Task: estimate the PBEsol result for GdSn3 in P4/mmm, No. 123.
Answer: energy of formation -0.58 eV/atom
In the lab, GdSn3 (AuCu3 type, Pm-3m) shows a formation enthalpy of -49.65 kcal/mol.

Task: estimate the PBEsol result for BiCuSeO in P4/nmm, No. 129 (P = 2.5 GPa).
Answer: volume 16.4 Å³/atom

Q: What does PBE0@PBE give for Ge3Si3N8 in Pm, No. 6?
A: The calculated band gap is 5.58 eV.

Task: estimate the PBE result for 8H-ZnS in P63mc (+1% uniaxial strain along [0001]).
Answer: volume 20.3 Å³/atom
In the lab, unstrained ZnS (8-layer polytype, P63mc) shows a volume of 19.71 Å³/atom (diffraction).

Q: What does HSE06 give for BaSrZr2O6 in P4/mmm?
A: The calculated band gap is 4.76 eV.

Q: What does PBEsol give for InAlO3 in P63/mmc, No. 194 (keeping the InGaO3 lattice)?
A: The static permittivity is 11.8.

Q: What does PBE+U give for Na4Ni3ZnF12 in Im-3m?
A: The net moment is 0.10 μB/atom.

Task: estimate the LDA result for B20 PtAl.
Answer: volume 14.1 Å³/atom

Q: What does HSE06 give for WSSe in P-6m2?
A: The calculated band gap is 1.26 eV.
Experimentally, WSSe (P3m1) has an optical gap of 1.89 eV (film, 1 layer, 4 K, reflectance contrast and photoluminescence).

Task: estimate the HSE03 result for Cd2Re2O7 in Fd-3m, No. 227.
Answer: net moment 0.36 μB/atom

Q: What does HSE06 give for Te3MoO12 in P4mm, No. 99 (keeping the W3MoO12 lattice)?
A: The calculated smallest direct gap is 0.742 eV.

Task: estimate the RPBE result for hcp Au (relaxed from hcp).
Answer: density of states within about 0.2 eV of the Fermi level 0.293 states/eV per atom and mean Fermi velocity 13.54 10⁵ m/s

Q: What does r²SCAN+SOC give for AgCu2In in F-43m (at 4 GPa)?
A: The volume is 14.9 Å³/atom.

Task: estimate the PET-OMAD-S+D3(BJ) (machine-learned potential) result for GaNbS4 in P2/m, No. 10 ((100) plane strained biaxially by -1.5%).
Answer: volume 17.8 Å³/atom

Q: What does GLLB-SC give for a 2D form of WMoS4?
A: The mean electron mass is 0.40 m_e.

Task: estimate the PBE result for LuSeF in R-3m.
Answer: calculated band gap 1.60 eV

Q: What does PBEsol give for Ni4N in P-43m, No. 215 ((001) plane strained biaxially by +2%, remaining dimensions unchanged)?
A: The density of states within about 0.2 eV of the Fermi level is 0.921 states/eV per atom, the energy relative to the unstrained cell is 8.637 meV/atom and the mean in-plane stress, positive in tension is 7.530 GPa.

Q: What does PBEsol give for Li2CuBi in Fm-3m?
A: The density of states within about 0.2 eV of the Fermi level is 0.336 states/eV per atom and the mean Fermi velocity is 7.417 10⁵ m/s.

Q: What does r2SCAN give for β-tin-type InSb?
A: The volume is 27.6 Å³/atom.
In the lab, InSb (F-43m) shows a volume of 33.98 Å³/atom (diffraction).

Task: estimate the PBE result for Fe6PtNi5 in P4/mmm (+0.8% uniaxial strain along [110]).
Answer: net moment 1.65 μB/atom

Q: What does PBE+D3(BJ) give for LiAuI4 in P21/c (+1.5% biaxial strain in the (001) plane)?
A: The mean electron mass is 0.53 m_e.

Task: estimate the LDA result for Si7C in P-43m (remark: doubtful: it includes the strain energy of another functional's geometry).
Answer: energy of formation 0.18 eV/atom

Task: estimate the PBEsol result for RbAgCuBr4 in P42/mmc, No. 131.
Answer: volume 34.3 Å³/atom

Task: estimate the r2SCAN result for RuVCN in P3m1, No. 156 (keeping the RuMoCN lattice).
Answer: density of states within about 0.2 eV of the Fermi level 0.633 states/eV per atom

Q: What does LDA give for YFe3 in R-3m, No. 166 (ε_[0001] = +1.5%, uniaxial) (remark: doubtful: the result may owe much to the strain of another method's geometry)?
A: The net moment is 1.47 μB/atom.
As measured, unstrained YFe3 (R-3m) has a saturation moment per atom of 1.31 μB.

Task: estimate the r2SCAN result for Ta4Nb2N3 in Cm (+2% biaxial strain in the (001) plane, other dimensions held).
Answer: calculated band gap 0.00 eV

Task: estimate the rev-vdW-DF2 result for WSeTe in P-6m2, No. 187 (P-6m2 site ordering, fraction of unlike pairs = 0%).
Answer: lattice constant a 3.414 Å, lattice constant c 13.62 Å, density 9.429 g/cm³ and mean distance to the nearest neighbour 2.644 Å

Task: estimate the LDA result for W2MoSi4Ge2 in C2, No. 5 ((001) plane strained biaxially by -2.4%).
Answer: energy relative to the unstrained cell 21.89 meV/atom and mean in-plane stress, positive in tension -11.23 GPa

Q: What does PBEsol0 give for 2H-WSe2?
A: The calculated smallest direct gap is 2.855 eV.
In experiments on it, the smallest direct gap is 1.69 eV (as the energy of the A exciton, extrapolated to 0 K, by reflectance contrast spectroscopy, on a flake 20 nm thick).

Task: estimate the PET-MAD-S 1.6 (machine-learned potential) result for SiC in P63/mmc, No. 194.
Answer: volume 8.3 Å³/atom
In the lab, SiC (R3m) shows a volume of 10.35 Å³/atom (diffraction).

Task: estimate the PET-OMAD-S (machine-learned potential) result for Ta2MoS8 in Cmmm.
Answer: bulk modulus 94 GPa

Q: What does LAK give for rutile-type RuO2 (remark: doubtful: it includes the strain energy of another functional's geometry)?
A: The energy of formation is -1.33 eV/atom.
When it is measured, the formation enthalpy is -72.8 kcal/mol (298 K).